Simulation summary

the LiCuBr2(100) surface (Pmn2_1, no. 31) (4.0 Å thick film) was studied in HSEsol, where its computed energy band gap equals 4.13 eV.

lithium niobate-type ZnGeO3 was studied in PBE0, where its computed energy band gap equals 4.27 eV.

Experiment gives Ga0.8Al0.2As (alloy, F-43m) a band gap of 1.7 eV (film, host layers of quantum well solar cell). the ordered Ga0.8Al0.2As(100) surface (I-4, no. 82) (18.0 Å thick film) was studied in HSE06@PBE, where its computed energy band gap equals 1.48 eV.

the FeCo4(100) surface (C2/m, no. 12) (7.1 Å thick film) was studied in GGA-PBE, where its computed energy band gap equals 0.00 eV.

the VTaC2(10-10) surface (R-3m, no. 166) (4.4 Å thick film) was studied in GGA-PBEsol, where its computed energy band gap equals 0.00 eV.

When BN (P-6m2) is measured, the optical gap is 6.04 eV (deep-UV cryogenic micro-photoluminescence of the exciton). BN (P-6m2, no. 187) was studied in optB88-vdW, where its computed energy band gap equals 4.29 eV.

Within optB88-vdW, BiSbSeTe2 (R3m) is found to have a computed energy band gap of 0.19 eV.

the ordered Hf0.5Zr0.5O2(010) surface (P2_1/m, no. 11) (5.4 Å thick film) was studied in HSE06@PBE, where its computed energy band gap equals 4.93 eV.

WMoS2Te2 (Cm, no. 8) was studied in HSE06@PBE, where its computed energy band gap equals 1.14 eV.

A 2D form of InAl2GaSe6 (Cm, no. 8) (2 monolayers) was studied in LDA, where its computed energy band gap equals 0.36 eV.

When bulk HfS3 (ZrSe3 type, P21/m) is measured, the optical gap is 2.8 eV (optical absorption). Within r²SCAN, a 2D form of HfS3 (P2_1/m, no. 11) (3 monolayers) is found to have a computed energy band gap of 1.45 eV.

The (110) surface of Co2NiSi6 (Immm) (9.2 Å film) was studied in GGA-PBEsol, where its computed energy band gap equals 0.00 eV.

Within GGA-PBEsol, the GdSb(001) surface (Fm-3m, no. 225) (15.3 Å thick film) is found to have a computed energy band gap of 0.00 eV.

the Ti4CN3(110) surface (P4/mmm, no. 123) (6.3 Å thick film) was studied in GGA-PBEsol, where its computed energy band gap equals 0.00 eV.

In the lab, bulk RuAs2 (Pnnm) shows a band gap of 0.8 eV. the marcasite-type RuAs2(100) surface (13.7 Å thick film) was studied in HSE03 (remark: doubtful: the step to a band edge, which was taken from another method's bands, may not hold here), where its computed energy band gap equals 0.00 eV.

Fe3GaN (Pm-3m, no. 221) was studied in LDA (remark: doubtful), where its computed energy band gap equals 0.00 eV.